[DFT-r2SCAN] Hf2InN in R-3m, +2% uniaxial strain along [11-20]: density of states within about 0.2 eV of the Fermi level = 0.400 states/eV per atom, mean Fermi velocity = 4.705 10⁵ m/s, energy relative to the unstrained cell = 4.616 meV/atom, uniaxial stress, positive in tension = 4.135 GPa
[DFT-r2SCAN] LaAu2ZnGe in P4/nmm, in the LaAu2ZnSn lattice (remark: doubtful): density of states within about 0.2 eV of the Fermi level = 0.391 states/eV per atom
[AM05] PdZn4 in Immm: density of states within about 0.2 eV of the Fermi level = 0.284 states/eV per atom
[DFT-HSE06] ZnPd2In in P4/mmm: density of states within about 0.2 eV of the Fermi level = 0.287 states/eV per atom, mean Fermi velocity = 10.10 10⁵ m/s, energy relative to the Fm-3m structure = 16.10 meV/atom
[HSE06+D3(BJ)] Zr2S3Se in Fmm2, under 8 GPa pressure: density of states within about 0.2 eV of the Fermi level = 0.177 states/eV per atom
[rev-vdW-DF2] Au2CuSn in Fm-3m: density of states within about 0.2 eV of the Fermi level = 0.266 states/eV per atom, mean Fermi velocity = 8.833 10⁵ m/s
[DFT-PBEsol] Cu6Ge in R-3m, under 6 GPa pressure: density of states within about 0.2 eV of the Fermi level = 0.282 states/eV per atom
[DFT-PBEsol] NbPtNi2Al4 in R3m: density of states within about 0.2 eV of the Fermi level = 0.437 states/eV per atom
[r2SCAN+D3(BJ)] Ti3S3Se2Te in P3m1: density of states within about 0.2 eV of the Fermi level = 0.296 states/eV per atom
[DFT-PBEsol] MoMnFeZn in F-43m, -1.5% biaxial strain in the (001) plane: density of states within about 0.2 eV of the Fermi level = 0.944 states/eV per atom, mean Fermi velocity = 1.836 10⁵ m/s, spin polarisation near the Fermi level = -75.64 %, largest spin moment on one atom = 0.697 μB, magnetocrystalline anisotropy (positive for an easy axis) = 0.012 meV/atom, magnetocrystalline anisotropy per volume (positive for an easy axis) = 0.161 MJ/m³
[DFT-PBEsol] MnCo3 in P63/mmc, (0001) plane strained biaxially by +2%, remaining dimensions unchanged: density of states within about 0.2 eV of the Fermi level = 1.668 states/eV per atom, spin polarisation near the Fermi level = 48.05 %, largest spin moment on one atom = 0.728 μB, energy relative to the unstrained cell = 15.69 meV/atom, mean in-plane stress, positive in tension = 11.98 GPa [measured: unstrained Co0.75Mn0.25 (alloy, Fm-3m): ordered moment 0.6 μB (for Co, average moment)]
[DFT-r2SCAN] Ti3Fe4Ga in P4/mmm (remark: doubtful: two programs disagree under PBEsol): density of states within about 0.2 eV of the Fermi level = 0.413 states/eV per atom
[OFR2] HfNiSi3 in P2/m: density of states within about 0.2 eV of the Fermi level = 0.180 states/eV per atom
[DFT-PBEsol] FeNiAl2 in P4/mmm: density of states within about 0.2 eV of the Fermi level = 0.573 states/eV per atom, mean Fermi velocity = 3.114 10⁵ m/s, shear modulus (Hill average) = 110.2 GPa, Young's modulus (Hill average) = 275.6 GPa, elastic constant C11 = 279.5 GPa, elastic constant C12 = 148.6 GPa
[DFT-r2SCAN] ScCo in Cmcm, in the YCo lattice: density of states within about 0.2 eV of the Fermi level = 0.957 states/eV per atom, spin polarisation near the Fermi level = -43.98 %, largest spin moment on one atom = 1.446 μB
[DFT-r2SCAN] D019 Ti3Sn in P63/mmc, +1% (0001) biaxial strain (remark: doubtful: the average over energy may be far from the value at the Fermi level itself, and can even change the other way): density of states within about 0.2 eV of the Fermi level = 1.041 states/eV per atom